{"compound": "yttrium orthoferrite (YFeO₃)", "space_group": "Pm3̄m, cubic", "method": "PBE", "volume per atom [Å³ per atom]": 10.8, "experimental value": "YFeO3 (Pnma): volume 11.19 Å³/atom (diffraction)"}
{"compound": "ordered Ge₀.₅Sn₀.₂₅Si₀.₂₅O₂", "space_group": "P1, triclinic", "system": "-0.75% biaxial strain parallel to (001)", "method": "LDA", "computed smallest valence-to-conduction band gap at the same k-point [eV]": 3.357}
{"compound": "wurtzite aluminum arsenide", "space_group": "P6₃mc, hexagonal", "system": "uniaxially strained by +1.5% along [11̄00]", "method": "r2SCAN+rVV10", "remark": "without LO-TO splitting", "highest-frequency Γ mode without LO–TO splitting [1/cm]": 364, "experimental value": "unstrained AlAs (zinc blende, F-43m): highest zone-centre phonon 363 cm⁻¹ (Raman)"}
{"compound": "CsCl-type SiRu", "space_group": "Pm3̄m, cubic", "system": "+0.8% biaxial strain parallel to (001)", "method": "PET-OMat-S (machine-learned potential)", "volume per atom [Å³ per atom]": 12.8}
{"compound": "NbTiO4", "space_group": "Pc", "method": "r2SCAN", "remark": "doubtful", "density of states within about 0.4 eV of the Fermi energy [states/eV per atom]": 0.385, "spin polarization near EF [%]": 88.69}
{"compound": "gallium arsenide (GaAs)", "space_group": "I4mm, tetragonal", "system": "P = 1.5 GPa", "method": "rVV10", "computed electronic band gap [eV]": 0.00, "experimental value": "GaAs (sphalerite, F-43m) at ambient pressure: band gap 1.43 eV (at Γ)"}
{"compound": "Cu₂HgO₄", "space_group": "I4₁/amd, tetragonal", "method": "LDA", "computed electronic band gap [eV]": 0.28}
{"compound": "MgZn₂O₃", "space_group": "Cmc2₁, orthorhombic", "system": "-3% biaxial strain parallel to (001)", "method": "rigid-ion Morse (force field)", "volume per atom [Å³ per atom]": 11.5}
{"compound": "ordered Hf₀.₅Zr₀.₅O₂", "space_group": "Pmmn, orthorhombic", "method": "PET-OMat-S (machine-learned potential)", "volume per atom [Å³ per atom]": 11.4}
{"compound": "Ga₂AlN₃", "space_group": "Cm, monoclinic", "system": "+1.5% biaxial strain parallel to (001)", "method": "PBEsol", "distance from gallium to the furthest atom in its first coordination sphere [Å]": 1.980, "out-of-plane strain ε⊥ for the (001) orientation [%]": -1.144}
{"compound": "Sn₃S₂Se", "space_group": "P3̄m1, trigonal", "method": "LAK", "remark": "doubtful: it includes the strain energy of another functional's geometry", "ΔHf [eV/atom]": -0.31}
{"compound": "ordered Hg₀.₈₇₅Zn₀.₁₂₅Se₀.₃₇₅Te₀.₆₂₅", "space_group": "R3m, rhombohedral", "method": "HSE06", "computed electronic band gap [eV]": 0.00}
{"compound": "CoNi₃Si₈", "space_group": "I4/mmm, tetragonal", "method": "SevenNet-l3i5 (machine-learned potential)", "ΔHf [eV/atom]": -0.40}
{"compound": "W₃NbSe₂Te₆", "space_group": "Pm, monoclinic", "method": "PBE+D3(BJ)", "volume per atom [Å³ per atom]": 23.6}
{"compound": "monoclinic sodium hydroxide", "system": "+0.75% biaxial strain parallel to (010)", "method": "CHGNet 0.3.0 (machine-learned potential)", "remark": "doubtful", "volume per atom [Å³ per atom]": 11.4, "experimental value": "unstrained NaOH (P21/m): volume 10.98 Å³/atom (diffraction)"}
{"compound": "NiAgIn2", "space_group": "C2/m", "method": "PBEsol", "average distance from the Ag site to its 10 nearest neighbors [Å]": 2.770}
{"compound": "silica (SiO₂)", "space_group": "P6₂22, hexagonal", "method": "PBEsol", "a [Å]": 5.107, "cell length c [Å]": 5.588, "calculated density [g/cm3]": 2.372, "average nearest-neighbor distance [Å]": 1.625, "experimental value": "a = 5.02, c = 5.48 Å (high-quartz, high-temperature form), density 2.533 g/cm³ (high quartz (hexagonal, called α in source), high-temperature form)"}
{"compound": "SrNi2Ge2", "space_group": "I4/mmm", "system": "at 3 GPa", "method": "SevenNet-0 (machine-learned potential)", "volume per atom [Å³ per atom]": 17.3}
{"compound": "LiCdPO₄", "space_group": "I4̄, tetragonal", "system": "+0.8% biaxial strain parallel to (110)", "method": "PBE", "remark": "without LO-TO splitting", "highest-frequency Γ mode without LO–TO splitting [1/cm]": 963}
{"compound": "CdSiAs2", "space_group": "I-42d", "system": "on the lattice of ZnSiAs2", "method": "PBE+D2", "mh* (harmonic average over directions) [m_e]": 0.163}
{"compound": "LiCaN", "space_group": "Pnma, orthorhombic", "method": "PBEsol", "min. optical phonon freq. at Γ (imag. as negative) [1/cm]": 128.7, "average high-frequency dielectric constant": 5.917, "long-wavelength index of refraction (isotropic average)": 2.433}
{"compound": "ordered Sb₂Se₁.₅Te₁.₅", "space_group": "Pm, monoclinic", "method": "PBE+D3(BJ)", "remark": "doubtful: the gap is so narrow that the bands may be inverted", "electron effective mass [m_e]": 0.30}
{"compound": "Si2CGe", "space_group": "Pmn21", "system": "+0.75% biaxial strain in the (001) plane", "method": "PBEsol", "distance from carbon to the furthest atom in its first coordination sphere [Å]": 1.985, "out-of-plane strain ε⊥ for the (001) orientation [%]": -0.281}
{"compound": "ordered Sn₀.₂₅Si₀.₇₅O₂", "space_group": "R3m, rhombohedral", "method": "PBE", "electron effective mass [m_e]": 0.77}